{"compound": "CuInTe2", "space_group": "P-4m2", "system": "sheet, 2 layers", "measured": "bulk CuInTe2 (chalcopyrite, I-42d): band gap 0.95 eV (298 K)", "method": "HSE", "computed minimum direct band gap [eV]": 1.281}
{"compound": "monoclinic HfO2", "space_group": "P21/c", "measured": "smallest direct gap 5.61 eV (monoclinic, powder, 300 K, diffuse reflectance)", "method": "HSE06@PBE", "computed minimum direct band gap [eV]": 5.948}